PBE gives AlTi<sub>2</sub>La<sub>3</sub>O<sub>9</sub> (P-3m1) (+3% [0001]/[11-20] shear strain) a net moment of 0.1 μB per atom.

LDA predicts that rutile WO2 (P42/mnm) (-1.5% biaxial strain in the (001) plane) has a volume of 11 Å³ per atom. As measured, unstrained WO2 (P21/c) has a volume of 11.09 Å³/atom (diffraction).

LAK predicts that zircon-type gadolinium vanadate ((110) biaxial strain, ε = -1%) has a net moment of 1.2 μB per atom.

HSE06 gives ordered W<sub>0.5</sub>Mo<sub>0.5</sub>S<sub>1.5</sub>Te<sub>0.5</sub> (P2<sub>1</sub>/m) a calculated smallest direct gap of 1.667 eV.